H₄NiRb₂ (I4/mmm, No. 139); PET-OMat-S (machine-learned potential); elastic constant C44: 5.17 GPa; Poisson's ratio (Voigt–Reuss–Hill average): 0.292; polycrystalline longitudinal sound velocity: 2.864 km/s; polycrystalline transverse sound velocity: 1.552 km/s; Θ_D (elastic): 189.6 K
Sr2Sc2O5 (P4/mmm), -1% uniaxial strain along [100]; DFT-HSE06; calculated band gap: 3.50 eV
AsBiSb₂Ti₄ (P2/m, No. 10); DFT-PBEsol; electronic density of states near the Fermi level (within about 0.2 eV): 0.661 states/eV per atom
Ca₄CdPb₂ (R3̄m, No. 166); DFT-PBEsol; atomic volume: 31.2 A^3/atom
Ba₂HfO₈Pb₄ (I4/mmm, No. 139); DFT-HSE06; atomic volume: 18.8 A^3/atom
AgCl₆Fr₂ (Fm3̄m, No. 225); DFT-PBEsol; atomic volume: 29.7 A^3/atom
SmNiSi (I41md); DFT-r2SCAN; ΔE_f: -0.64 eV per atom
C₃Nb₂ (Cmcm, No. 63); DFT-PBEsol; ΔE_f: 0.27 eV per atom
C₁₈H₁₂Br₄ (P1̄, No. 2), (001) in-plane biaxial strain of +2.4%; r2SCAN+D3(BJ); atomic volume: 13.1 A^3/atom
BaCaO₁₂Sn₂Sr₂Ti₂ (R3m, No. 160); r2SCAN+rVV10; calculated band gap: 2.97 eV
Co8ZnInAl6 (Fmmm); MACE-MPA-0 (machine-learned potential); lowest zone-center optical phonon frequency (negative if imaginary): 91.76 cm-1
C₁₀H₁₀Cl₂CdN₆O₂ (P1̄, No. 2); GW (G0W0 from PBE); calculated band gap: 5.21 eV
Co₅Ge₆NiZr (Cmm2, No. 35); DFT-r2SCAN; atomic volume: 13.1 A^3/atom
Kr (P6₃/mmc, No. 194); vdW-DF3-opt2; calculated minimum direct band gap: 6.953 eV [experiment: Kr (solid, Fm-3m): band gap = 11.6 eV (single crystal)]
Co₅Cu₂ (C2/m, No. 12); DFT-PBEsol; atomic volume: 10.6 A^3/atom
Se₂TeZn₃ (P31m, No. 157); DFT-r2SCAN; orientationally averaged effective hole mass (harmonic average): 0.303 m0
FNO (P2₁2₁2₁, No. 19); vdW-DF3-opt2; atomic volume: 14.0 A^3/atom
CdCu₂S₂Se₂Si (C2, No. 5), [100]–[010] shear strain: +0.75%; DFT-r2SCAN; orientationally averaged effective hole mass (harmonic average): 0.457 m0; strain-induced change in total energy: 0.145 meV/atom; shearing stress: 0.300 GPa
Co₂Mg₄NiRhSb₄ (I222, No. 23); DFT-HSE06; net spin moment: 0.34 Bohr magnetons per atom
double perovskite Ba₂MoO₆Zn; DFT (LDA); shear modulus (VRH average): 67.90 GPa; Young's modulus (Voigt–Reuss–Hill average): 177.9 GPa; elastic constant C11: 213.4 GPa; elastic constant C12: 127.1 GPa; elastic constant C44: 92.04 GPa
Hg₃MgSTe₃ (Pmm2, No. 25); DFT (LDA) (remark: doubtful: it includes the strain energy of another functional's geometry); ΔE_f: -0.39 eV per atom
BaCdSe₄Ti (P2₁/m, No. 11); DFT-r2SCAN (remark: doubtful); electron effective mass: 1.67 m0
Mg₃Pt₂ (P3̄m1, No. 164); DFT-HSE06 (remark: without LO-TO splitting); highest phonon wavenumber at q = 0 (without LO–TO splitting): 303 cm-1
AsGaInP (Cm, No. 8), +3% axial strain in the [001] direction; DFT-PBEsol; strain-induced change in total energy: 6.071 meV/atom; uniaxial stress (tension positive): 2.742 GPa
HfZrTi2S4Se4 (C2/m), at 1 GPa; HSE06+D3(BJ); calculated minimum direct band gap: 0.217 eV
As₂LaNi (P4/nmm, No. 129); DFT-r2SCAN; theoretical density: 7.050 g/cm3; average distance from each atom to its closest neighbor: 2.680 angstrom; a-axis lattice constant: 4.014 angstrom; lattice parameter c: 10.16 angstrom; As-site bond distance averaged over the first neighbor shell: 2.790 angstrom
BaZrO3 (R-3); DFT (LDA); calculated band gap: 4.24 eV [experiment: BaZrO3 (perovskite, Pm-3m): band gap = 5.0 eV (powder, optical spectroscopy)]
GaMn₂Nb (Fm3̄m, No. 225), (001)-layered antiferromagnetic order; DFT-r2SCAN; atomic volume: 14.4 A^3/atom
Cd₅MgS₃Te₃ (P3m1, No. 156), at the lattice parameters of MgHg₅S₃Te₃; DFT-r2SCAN; average distance from each atom to its closest neighbor: 2.616 angstrom; average Cd-site bond length (4 nearest neighbors): 2.712 angstrom
Bi₂O₆RuTi (R3, No. 146); DFT-PBEsol; electron effective mass: 0.27 m0
Rb2HgSnSe4 (I-42m); DFT (LDA); atomic volume: 28.2 A^3/atom
BiSSc₄SeTe (P2/m, No. 10); PET-OMAD-S (machine-learned potential); shear modulus (VRH average): 42.31 GPa; Young's modulus (Voigt–Reuss–Hill average): 106.5 GPa; Poisson's ratio (Voigt–Reuss–Hill average): 0.258; polycrystalline longitudinal sound velocity: 4.643 km/s; polycrystalline transverse sound velocity: 2.651 km/s; Θ_D (elastic): 314.8 K